{"formula": "Ga2SeS", "sg": "C2/m", "case": "sheet, 2 layers", "xc": "SevenNet-l3i5+D3(BJ) (machine-learned potential)", "cleavage energy [J/m2]": 0.31}
{"formula": "cubic perovskite BZO", "xc": "PET-OMAD-S (machine-learned potential)", "longitudinal speed of sound in a polycrystal [km/s]": 6.635, "transverse speed of sound in a polycrystal [km/s]": 3.842, "elastic Debye temperature [K]": 519.0, "measured": "Debye temperature 544 K (from elastic constants, ultrasonic pulse echo)"}
{"formula": "GdRuPdSi2", "sg": "I-4m2", "case": "(100) surface, 4.1 Å film", "xc": "GGA-PBE", "net magnetic moment [μB/atom]": 1.40}
{"formula": "TaWMoP3", "sg": "P3m1, no. 156", "case": "neutral tantalum self-interstitial (Ta_i), 24-atom cell, from the pure elements", "xc": "GGA-PBE", "formation energy [eV]": 6.69}
{"formula": "CoAuSi2", "sg": "Pmn21, no. 31", "case": "(010) surface plane, 16.4 Å film", "xc": "PW91", "work function [eV]": 4.65}
{"formula": "MnFeNi6", "sg": "P4/mmm, no. 123", "case": "under -2% of biaxial strain in the (001) plane", "xc": "GGA-PBEsol", "density of states within about 0.4 eV of the Fermi level [states/eV per atom]": 0.859, "spin polarisation near the Fermi level [%]": -17.94, "largest spin moment on one atom [μB]": 3.151}
{"formula": "MgO", "sg": "Fm-3m", "case": "(110) surface, 13.4 Å film", "xc": "r2SCAN+rVV10", "calculated band gap [eV]": 2.62, "measured": "bulk MgO (magnesia, Fm-3m): band gap 7.8 eV"}
{"formula": "titanium mononitride", "case": "(110) surface plane, 10.5 Å film", "xc": "LDA", "work function [eV]": 3.53, "measured": "TiN (Fm-3m): work function 3.75 eV"}
{"formula": "HfMoN2", "sg": "P-6", "xc": "GGA-PBEsol", "volume [Å³/atom]": 11.4}
{"formula": "SrGaAl", "sg": "P-6m2", "case": "neutral Al interstitial, 24-atom cell", "xc": "PBEsol+D3(BJ)", "density of states within about 0.4 eV of the Fermi level [states/eV per atom]": 0.488}
{"formula": "InGa2Al3P6", "sg": "Cm, no. 8", "xc": "GGA-PBE", "formation energy [eV/atom]": -0.49}
{"formula": "sodium indium double tungstate", "sg": "P2, no. 3", "case": "neutral tungsten vacancy (VW) (4-fold site), 24-atom cell", "xc": "LDA", "mean outward shift of the defect site's first shell of neighbours [Å]": -0.215, "largest shift of a host atom [Å]": 1.187}